MnV₃Zr₂ in No. 166 by mTASK => density of states within about 0.4 eV of the Fermi level 0.959 states/eV per atom
SnGa₂In in No. 129, (100) surface, film 7.4 angstroms in thickness by TM (remark: doubtful) => density of states within about 0.2 eV of the Fermi level 0.353 states/eV per atom
Ga₂Cs₂AsPO in No. 8 by r2SCAN+D3(BJ) (remark: doubtful: it includes the strain energy of another functional's geometry) => formation energy -1.0 eV per atom
CuInTlCl₂Br₂ in No. 63 by PET-OMAD-S (machine-learned potential) => bulk modulus 31 GPa
AlAg₂Ti, (110)-cut slab, around 8 Å in thickness by PBEsol => theoretical band gap 0.0 eV
Ga₂CoIr₂CrTi₂ in No. 115 by PBEsol+DMFT => largest lasting moment of a d shell in the paramagnet 2.198 μB, largest instantaneous moment of a d shell 2.809 μB
CdAt₂ in No. 164 by rev-vdW-DF2 => formation energy -0.6 eV per atom
ordered In₀.₇₅Ga₀.₂₅P in No. 121, (100) surface, film 14.4 angstroms in thickness by PBEsol => ionization energy 5.3 eV
ilmenite-type SnCaO₃, Cu_Sn center, 1/6 substitution by DD-RSH-CAM (remark: doubtful) => theoretical widest gap near the Fermi level 3.205 eV; vs expt.: undoped SnCaO3 (R-3): band gap 4.4 eV (powder, optical absorption)
ZnAg₄Cu₂O₈ in No. 139 by PBEsol+DMFT => largest lasting moment of a d shell in the paramagnet 0.004 μB, largest instantaneous moment of a d shell 0.333 μB
PbBi₇Ru₄ in No. 8 by PBEsol (remark: doubtful: the cell and its end members may not have kept one structure) => energy of mixing from RuBi2 and RuPb2 in the Pnnm structure 15.87 meV/atom
Ga₃In₃N₅As in No. 156, P_N center (site 2 of 5), 1/20 substitution by LDA (remark: doubtful: it includes the strain energy of another functional's geometry) => substitution energy 1.5 eV